First-principles data

hexagonal tungsten carbide(11$\bar{2}$0) was studied in r²SCAN+rVV10, where its specific surface energy equals 4.45 J/m2. Experiment gives WC (P-6m2) a mean surface energy of 2.8 J/m².
Within DFT (r2SCAN), ThOsSi$_3$(100) (I4mm) is found to have a work function Φ of 4.18 eV.
BaGeO$_3$ (barium germanate) (R$\bar{3}$) was studied in vdW-DF3-opt2, where its E$_{form}$ equals -2.27 eV atom⁻¹.
HgF2 (Fm-3m) was studied in DD-r²SCANH with spin-orbit coupling, where its smallest vertical gap relative to the band gap E$_g$, both from DD-r2SCANH equals 0.00 eV.
Within DFT (r2SCAN), Br|Si3|H at −2.6% strain with 5×10¹² electrons per cm² is found to have a Stark shift of the band gap of 26 meV.
Within r²SCAN+rVV10, MgGa$_2$Se$_4$ (magnesium gallium selenide) (I$\bar{4}$2m) is found to have a calculated band-gap energy of 1.69 eV. Experimentally, MgGa2Se4 (defect chalcopyrite-like, tetragonal, I-4) has a band gap of 2.96 eV (powder, 300 K, UV-Vis-NIR diffuse reflectance).
Within DFT (r2SCAN), BaSrCdF$_6$ (P3m1) is found to have a net magnetization of 0.00 μB/atom.
LiBa$_2$IrP (P6$_3$/mmc) was studied in DFT (PBE), where its net magnetization equals 0.20 μB/atom.
SiC: 4H-SiC with 2 C added, structure 9e2497 was studied in PBEsol, where its relative energy (starting structure = 0) equals 0.25 eV.
Within DFT (r2SCAN), Zr$_6$Cu$_{16}$Al$_7$ (Fm$\bar{3}$m) is found to have an E$_{form}$ of -0.39 eV atom⁻¹.
Nb$_2$TcRhAs$_2$(210) (P2$_1$/m) was studied in PET-MAD, on structures that it relaxed and DFT didn't (remark: on (210), nearest to Tc), where its energy barrier for N$_2$(ads) dissociation from a machine learning force field (MLFF), with structures optimised by the same model equals 0.85 eV and its transition-state energy for N$_2$ dissociation (MLIP energies and geometries) equals -0.40 eV.
An oxygen self-interstitial (O$_\text{i}$) in gurimite (barium orthovanadate) was studied in DFT (r2SCAN), where its E$_b$ of one added O atom equals -0.90 eV, its excess volume of the cell with one added O atom over the pristine cell equals 2.8 Å^3 and its net cell magnetic moment change ΔM for one added O atom equals 0.00 μB.
Within DFT (r2SCAN), CaBiO$_2$Br (I4mm) is found to have a net magnetization of 0.00 μB/atom.
Within DFT (PBE), SrAu$_2$Ge$_2$(103) (I4/mmm) is found to have a work function Φ of 3.94 eV.
CaTm$_2$S$_4$ (Imma) was studied in DFT (r2SCAN), where its E$_{form}$ equals -2.41 eV atom⁻¹.
Within r²SCAN+rVV10, the (301) surface of BaNH (barium imide) (Ibam) is found to have a specific surface energy of 0.45 J/m2.